DFT results

## CoSi (cobalt monosilicide) (space group Pnma)
SevenNet-0 (machine-learned potential) results
remark: without LO-TO splitting
top zone-centre optical mode: 399 1/cm
lab value: CoSi (P213): highest zone-centre phonon = 420 cm⁻¹ (single crystal, infrared reflectivity)